Calculated properties

Compound, Symmetry, experiment, Functional, Volume [Å³ per atom]
rhombohedral BaSeS₃, R3m, -, r²SCAN, 27.1
monoclinic NbP₅O₁₅, C2, -, r²SCAN, 14.1
tetragonal BiLiRb₂F₆, P4/mmm, -, HSE, 17.0
orthorhombic Ti₃C₂, Immm, -, GGA-PBEsol, 11.8
triclinic GaMo₃Sc₂Si₃, P1̄, -, r²SCAN, 15.8
orthorhombic Na₂Si₂O₅, Ccc2, Na2Si2O5 (P21/c): volume 12.80 Å³/atom (diffraction), r2SCAN+rVV10, 13.5
tetragonal Al₂Pt₂Sr, I4/mmm, -, r²SCAN, 20.3
LiLuTl2, F-43m, -, r²SCAN, 24.4
orthorhombic Sb₄O₅, Imm2, -, r²SCAN, 20.9
Au9Cd2, P-1, -, r²SCAN, 17.9
tetragonal ThGeS, I4/mmm, volume 22.18 Å³/atom (diffraction), r2SCAN+rVV10, 22.3
RbTlCl, Pmma, -, r2SCAN+rVV10, 31.1